tetragonal (P42/nmc) HfO$_{2}$ co-doped with 3.12 at.% In and 3.12 at.% Ta (cation basis), zero pressure, one Hf$_{30}$InTaO$_{64}$ SQS by r2SCAN+rVV10 (remark: the cell is held, and may deform if free) → effective infrared-active mode frequency 119 cm⁻¹
reaction Mo(N(CH3)2)4* + H* → Mo(N(CH3)2)3* + HN(CH3)2* on Mo(321) by RPBE//rev-vdW-DF2 (remark: this method puts whole depositions too far uphill) → reaction energy E$_{rxn}$, non-interacting separate adsorbates -1.29 eV
F_O in amorphous In-Ga-Zn-O (In:Ga:Zn = 2:1:3), charge -1, as a fluoride ion, with two electrons trapped near it, with F bonded to Zn at 1.92 Å, Zn at 2.03 Å by DFT (r2SCAN) (remark: a learned potential made the glass; in a larger cell the conduction band may take its electrons; the ion has left its site, so it's more like an interstitial near a neutral vacancy) → highest harmonic frequency from a partial Hessian of the defect atoms only 396 cm⁻¹, Bader charge on that F atom -0.79 e
gaseous SiH2(SH), name: dihydrido(sulfanyl)silicon by binary-encounter-Bethe (BEB) theory on Hartree-Fock orbitals with an ωB97M-V threshold (remark: not checked against measurements) → maximum total ionisation cross section by electron impact 8.32 Å², electron impact energy at maximum σ$_{ion}$ 58 eV
LaGa$_{6}$ (No. 125) by DFT (r2SCAN) → a 6.083 angstrom, unit-cell edge length c 7.682 angstrom; vs experiment: a = 6.104, c = 7.705 Å (X-ray diffraction)
LiNi$_{2}$P$_{2}$ (No. 139) by DFT (r2SCAN) → a 3.736 angstrom, unit-cell edge length c 9.133 angstrom; vs experiment: a = 3.764, c = 9.202 Å (diffraction)
gas-phase ion-pair formation e⁻ + Ru(allyl)2(CO)2 → Ru(allyl)(CO)2⁻ + allyl⁺ + e⁻ by PBE0-D3(BJ)//ωB97X-D3(BJ) (remark: not checked against measurements) → thermochemical reaction threshold ΔE(0 K) 8.80 eV
4H-SiC, O–Si complex (O$_{i}$–Si$_{C}$), 4H polytype, charge +2, on the C site with 4 Si at 1.88 to 1.90 Å, atom: Si with 1 O at 1.71 Å, 1 C at 2.03 Å and 3 Si at 2.11 to 2.35 Å, part of the defect by HSE06 ΔSCF on r2SCAN geometries (remark: such values missed their lab check; the frozen core may make Si's shifts 10 to 20% too large) → Si 2p core-level shift with respect to the site-averaged pristine bulk value 0.72 eV